Calculated properties

MnNbAs<sub>2</sub> [No. 164], biaxial ε<sub>∥</sub> = +2%, (0001) plane by MACE-MPA-0 (machine-learned potential) → mean atomic volume 17 Å^3/atom
HgZnBiBr [P3m1] by GGA-PBEsol → average DOS within approximately ±0.2 eV of the Fermi level 0.190 states/eV per atom, mean magnitude of the group velocity on the Fermi surface 3.509 10⁵ m/s
HAlO2 [Cmc21], +0.8% biaxial strain in the (010) plane by DFT-LDA → mean atomic volume 8 Å^3/atom; vs lab value: unstrained HAlO2 (Cmc21): volume 8.16 Å³/atom (diffraction)
GaInNSb [No. 123] by PET-OMat-S (machine-learned potential) → bulk modulus B 71 GPa
Sn<sub>2</sub>GeP<sub>4</sub> [No. 11] by r²SCAN → calculated density 3.753 g/cm^3, mean nearest-neighbour distance 2.421 Å, unit cell dimension a 10.42 Å, b lattice parameter 4.023 Å, unit cell dimension c 10.48 Å, lattice parameter β (conventional cell) 119.1 deg
Sc5AlN6 [R3] by GGA-PBEsol (remark: doubtful) → mean atomic volume 13 Å^3/atom
Ti<sub>3</sub>Hf<sub>2</sub>C<sub>2</sub>N<sub>3</sub> [No. 44] by MACE-MPA-0 (machine-learned potential) → mean atomic volume 11 Å^3/atom
Na2AgBi3S6 [C2/m], +1% biaxial strain in the (001) plane by r²SCAN → calculated lowest direct band-gap energy E<sub>dir</sub> 1.741 eV